Calculated properties

r2SCAN+U predicts that CrSmCaO4 (Cmc21) (remark: 4f moments left out) has a largest atomic moment of 2.31 μB, a magnetisation of 0.00 T and a lead of parallel spins over the best other order of -81 meV per magnetic atom.
DFT (r2SCAN) predicts that Li2S2O6 (R-3) has a volume of 15.3 Å³/atom.
DFT (r2SCAN) predicts that BaAgBi (P-6m2) has a bulk modulus of 38 GPa.
DFT (r2SCAN) predicts that CdCr2SeS3 (Imm2) has a largest atomic moment of 2.83 μB, a magnetisation of 0.50 T and a lead of parallel spins over the best other order of 8 meV per magnetic atom.
DFT (r2SCAN) gives CuAgB2S4 (I-4) a density of 4.40 g/cm³ and an energy above competing phases of 50 meV/atom.
HSEsol predicts that Cs2Pd3Se5 (R-3m) has an energy of formation of -0.81 eV/atom.
DFT (r2SCAN) gives GaBe2PTe2 (P3m1) an energy of formation of -0.47 eV/atom.
DFT (r2SCAN) gives Au4EuSi2 (Cmmm) a net moment of 0.00 μB/atom.
r2SCAN+rVV10 gives Ag3Sm2RbSe5 (Cmcm) a volume of 26.0 Å³/atom. Experimentally, it has a volume of 26.06 Å³/atom (diffraction).
a learned potential predicts that Be3CaO4 (P-62c) has a height above the crystal of the lowest other structure that a search finds, as a learned potential, and not DFT, relaxes both of -13 meV per atom.
hybrid DFT (HSE06) gives Na2Tl4(CO3)3 (Cm) a calculated band gap of 4.06 eV.
DFT-PBE gives CrTiP (P-62m) an energy of formation of -0.97 eV/atom.
DFT (r2SCAN) predicts that RhPt2O6 (Pnnm) has an energy of formation of -0.72 eV/atom.
DFT-PBE predicts that stannite copper cadmium germanium sulfide has a volume of 20.4 Å³/atom. In experiments on Cu2CdGeS4 (Pmn21), the volume is 19.85 Å³/atom (diffraction).
DFT (r2SCAN) predicts that OsNiSi (P-62m) has an energy of formation of -0.35 eV/atom.
DFT (r2SCAN) predicts that GaZnCuLi (F-43m) has an energy of formation of -0.22 eV/atom.